DFT results

RS-DDH gives Al substituting for Ge (site 1 of 3) in CaGe3S4 (Pm) (8.33% Al) a computed width of the largest electronic gap close to EF of 0.545 eV and a computed energy separation between the highest filled and lowest empty states of 0.000 eV.

DD-r2SCANH gives InAl3P2As2 (#156) a computed width of the largest electronic gap close to EF of 2.513 eV and a computed energy separation between the highest filled and lowest empty states of 2.513 eV.

EV93 gives a neutral vacant Cr site (Va_Cr) (4-fold site) in KCr3O8 (#2) (36-site supercell) (remark: doubtful) a computed width of the largest electronic gap close to EF of 0.327 eV.

LDA+U predicts that HFeO2 (#1) has a computed width of the largest electronic gap close to EF of 2.025 eV and a computed energy separation between the highest filled and lowest empty states of 2.025 eV.

DFT-HSE06 predicts that P substituting for O (site 1 of 2) in Ca3MoO6 (R-3) (1 in 24) has a computed width of the largest electronic gap close to EF of 1.723 eV, a computed energy separation between the highest filled and lowest empty states of 1.723 eV, a net spin magnetic moment per cell of 1 μ_B and a largest local magnetic moment (spin contribution) of 0.508 μ_B.

DFT-HSE06 gives a neutral Se vacancy in Rb4SeTe (R-3m) (24-atom cell) a computed width of the largest electronic gap close to EF of 1.746 eV and a computed energy separation between the highest filled and lowest empty states of 0.759 eV.

DFT-HSE06 gives a neutral Zn antisite on the Se site (Zn_Se) (site 2 of 3) in Zn2SSe (#1) (36-site supercell) a computed width of the largest electronic gap close to EF of 1.140 eV, a computed energy separation between the highest filled and lowest empty states of 0.000 eV and a largest local magnetic moment (spin contribution) of 0.247 μ_B.

DFT-PBEsol gives a neutral vacant K site (Va_K) (6-fold site) in K4CdBr6 (#167) (44-site supercell) a computed width of the largest electronic gap close to EF of 3.285 eV and a computed energy separation between the highest filled and lowest empty states of 0.000 eV.

DFT-HSE06 predicts that Lu substituting for Hf (8-fold site) in Hf3GeO8 (I-42m) (1 in 12) (remark: doubtful: a hybrid seldom loses a moment, so this one has probably kept a false state from its start) has a computed width of the largest electronic gap close to EF of 6.203 eV, a computed energy separation between the highest filled and lowest empty states of 0.000 eV, a net spin magnetic moment per cell of 0.000 μ_B and a largest local magnetic moment (spin contribution) of 0.000 μ_B.

DD-PBE0 predicts that a S atom occupying an O lattice site (S_O) (4-fold site) in La4Ti3O12 (#148) (1 of 24 replaced) has a computed width of the largest electronic gap close to EF of 3.605 eV and a computed energy separation between the highest filled and lowest empty states of 3.605 eV. In experiments on undoped La4Ti3O12 (R-3), the band gap is 3.9 eV (powder, diffuse reflectance).

HSE12 predicts that Ba2LaRuO6 (#148) (remark: not the ground state) has a computed width of the largest electronic gap close to EF of 2.839 eV, a computed energy separation between the highest filled and lowest empty states of 2.839 eV and a largest local magnetic moment (spin contribution) of 1.924 μ_B. When Ba2LaRuO6 (P-1) is measured, the ordered moment is 1.96 μB (powder, for Ru, neutron diffraction).

RS-DDH gives a F atom occupying an O lattice site (F_O) (site 2 of 4) in SiO2 (#51) (1 of 24 replaced) (remark: doubtful: the cell's symmetry or starting geometry may have kept it from a lower structure) a computed width of the largest electronic gap close to EF of 5.542 eV, a computed energy separation between the highest filled and lowest empty states of 5.542 eV and a largest local magnetic moment (spin contribution) of 0.134 μ_B. In experiments on undoped SiO2 (amorphous), the band gap is 8.9 eV (approximate).